DFT results

intermetallic LaHg3 (Pm-3m) was studied in GGA-PBEsol, where its softest optical mode frequency at q = 0 (negative if unstable) equals 43.28 cm^-1.
Within GGA-PBEsol, ordered GaP0.5Sb0.5 (R-3m) (using the In2PSb cell parameters) is found to have a calculated energy band gap of 0.00 eV.
CoAuCuIn (F-43m) (-3.6% biaxial strain in the (110) plane) was studied in LDA, where its volume equals 13.4 Å3/atom.
GdOsB2 (gadolinium osmium boride) (Pnma) was studied in PBE+U, where its largest atomic spin magnetic moment equals 6.890 μ_B.
Within rev-vdW-DF2, intermetallic MnNi2 (I4/mmm) (remark: not the ground state; doubtful) is found to have a largest atomic spin magnetic moment of 0.652 μ_B.
HfGe2NbO8 (C222) (+2.4% uniaxial strain along [010], other dimensions held) was studied in GGA-PBE, where its ⟨d_NN⟩ equals 1.991 Å, its distance from oxygen to the closest atom in its first coordination shell equals 1.966 Å and its maximum first-shell O–neighbour separation r_max equals 2.147 Å.
A 2D slab of CdTeMoO6 (uniaxial ΔL/L_0 = -1.5% along the in-plane direction orthogonal to a shortest lattice vector) was studied in PET-OMat-S (machine-learned potential), where its E_strained − E_unstrained equals -0.406 meV/atom and its uniaxial stress as force per unit width (positive for tension) equals -0.064 N/m.
Within MACE-MPA-0 (machine-learned potential), BiFeO3 (bismuth iron oxide) (R3c) ((0001) biaxial strain, ε = +1%) (remark: not the ground state) is found to have a volume of 13.3 Å3/atom. As measured, unstrained BiFeO3 (R3c) has a volume of 12.48 Å³/atom (diffraction).
Within GGA-PBEsol, MgSn2O5 (magnesium tin oxide) (Cmcm) (at 5 gigapascals) is found to have a volume of 12.7 Å3/atom.
A 2D slab of MoTe2 (molybdenum telluride) (biaxial in-plane strain ε = -1.5%) was studied in GGA-PBE, where its work function Φ equals 4.36 eV.
CdZnSeTe (R3m) was studied in GGA-PBEsol, where its unit cell dimension a equals 4.300 Å, its c-axis length equals 21.02 Å, its ρ equals 5.687 g cm⁻³ and its ⟨d_NN⟩ equals 2.537 Å.
Within LAK, Cd3Mg4S4Se3 (R3m) (remark: doubtful: the differences between the cells may be largely numerical noise or rounding) is found to have a CBM effective mass of 0.24 m_0.
Li3AlGa2S3Se3 (Cm) was studied in r2SCAN+D3(BJ) (remark: doubtful), where its CBM effective mass equals 0.44 m_0.
Within PET-OMAD-S (machine-learned potential), ordered Pt2Ge1.5Si1.5 (P-6m2) (uniaxial [11-20] strain of +2%) is found to have a volume of 16.7 Å3/atom.
Within MACE-MPA-0 (machine-learned potential), D022 TiAl3 (I4/mmm) (-3% biaxial strain in the (001) plane) is found to have an E_strained − E_unstrained of 27.98 meV/atom and a mean in-plane stress σ_∥ (positive = tensile) of -10.25 GPa.
CsLaTi2Se6 (P-6m2) was studied in SevenNet-l3i5 (machine-learned potential), where its volume equals 25.7 Å3/atom.